{"formula": "ordered Al0.5Sc0.5N", "sg": "C2/m", "case": "-3% biaxial strain in the (100) plane", "xc": "PBEsol", "remark": "without LO-TO splitting", "ω_max(Γ) [cm^-1]": 805}
{"formula": "B4N2PAs", "sg": "R3m", "case": "-1% uniaxial strain along [0001]", "xc": "HSE06", "average strain perpendicular to the loading direction [%]": 0.146}
{"formula": "Mg2Hg4TeSe5", "sg": "Cm", "xc": "PET-OMat-S (machine-learned potential)", "bulk elastic modulus [GPa]": 40}
{"formula": "ScAsS2", "sg": "P1", "xc": "r²SCAN", "E_f [eV atom⁻¹]": -1.39}
{"formula": "t-HfO2", "xc": "r²SCAN", "volume per atom [Å³ per atom]": 11.1, "observed": "HfO2 (P21/c): volume = 11.53 Å³/atom (diffraction)"}
{"formula": "Rb2Mg2H4ClF", "sg": "I4/mmm", "xc": "PBEsol", "volume per atom [Å³ per atom]": 15.8}
{"formula": "SrPb3S4", "sg": "Pm-3m", "xc": "PET-OMAD-S (machine-learned potential)", "volume per atom [Å³ per atom]": 26.0}
{"formula": "MgGeO2", "sg": "P6_3mc", "xc": "rVV10", "remark": "doubtful", "direction-averaged hole mass mh (harmonic mean) [m_e]": 1.254}
{"formula": "RhGe2", "sg": "Pnnm", "xc": "optPBE-vdW", "volume per atom [Å³ per atom]": 17.6}
{"formula": "Ag3SbTe4", "sg": "I-42m", "xc": "BEEF-vdW", "E_f [eV atom⁻¹]": -0.03}
{"formula": "Mg2Sc2Ag3Zn", "sg": "P-4m2", "xc": "LDA", "volume per atom [Å³ per atom]": 17.2}
{"formula": "m-ZrO2", "xc": "LDA", "remark": "doubtful: it includes the strain energy of another functional's geometry", "E_f [eV atom⁻¹]": -3.85, "observed": "formation enthalpy = -258.1 kcal/mol (monoclinic)"}
{"formula": "Ta2O5", "sg": "Cmmm", "case": "+2.4% shear strain between [100] and [010]", "xc": "PBEsol", "lowest q = 0 optical phonon frequency ν_opt (minus sign if imaginary) [cm^-1]": 15.12, "average lattice thermal conductivity at 300 K [W/mK]": 12.79, "orientation-averaged phonon thermal conductivity at 300 K for isotopically pure material [W/mK]": 12.79, "observed": "Ta2O5 (phase not stated): thermal conductivity = 0.12 W/(m K) (cross-plane, 0.5-2.0 um sputtered film on silicon)"}
{"formula": "Zr3CuAu2Ga3Sn3", "sg": "P-1", "xc": "PBEsol", "volume per atom [Å³ per atom]": 18.4}
{"formula": "LaBiO2Se", "sg": "P2_1/m", "case": "-1.5% uniaxial strain along [001]", "xc": "r²SCAN", "longest La–neighbour distance in the first coordination sphere [Å]": 2.432, "average strain perpendicular to the loading direction [%]": 0.518}
{"formula": "Ba2Mg2As2O", "sg": "P6_3/mmc", "xc": "TASK", "direction-averaged hole mass mh (harmonic mean) [m_e]": 0.457}
{"formula": "CaCdBi", "sg": "I4/mmm", "xc": "r²SCAN", "E_f [eV atom⁻¹]": -0.58}
{"formula": "MgO", "sg": "Fm-3m", "case": "+2% uniaxial strain along [001], other dimensions held", "xc": "G0W0+BSE", "n_BSE(589 nm)": 1.757, "observed": "unstrained MgO (Fm-3m): refractive index = 1.735 (at 589 nm)"}
{"formula": "Sc2S2Te", "sg": "Immm", "xc": "PET-OMAD-S (machine-learned potential)", "lowest q = 0 optical phonon frequency ν_opt (minus sign if imaginary) [cm^-1]": 48.11}
{"formula": "Cs3SO4F", "sg": "P-43m", "xc": "SevenNet-0 (machine-learned potential)", "G_Hill [GPa]": 10.48, "Young's modulus E in the Hill approximation [GPa]": 27.40, "elastic stiffness constant C11 [GPa]": 36.94, "elastic stiffness constant C12 [GPa]": 16.98, "elastic stiffness constant C44 [GPa]": 10.83, "isotropic Poisson ratio (VRH)": 0.307}
{"formula": "La3AlC", "sg": "Pm-3m", "case": "on the lattice of La3AlO", "xc": "r²SCAN", "density of electronic states g(E) within roughly 0.2 eV on either side of the Fermi level [states/eV per atom]": 0.670}
{"formula": "Ta2TiN3", "sg": "Cm", "xc": "PET-OMAD-S (machine-learned potential)", "bulk elastic modulus [GPa]": 294}
{"formula": "NbVRe2", "sg": "Fm-3m", "xc": "OFR2", "density of electronic states g(E) within roughly 0.2 eV on either side of the Fermi level [states/eV per atom]": 0.360, "average band velocity magnitude at EF [10⁵ m/s]": 4.056}
{"formula": "Hf5Mo", "sg": "Cmmm", "xc": "r2SCAN+SOC", "volume per atom [Å³ per atom]": 21.0}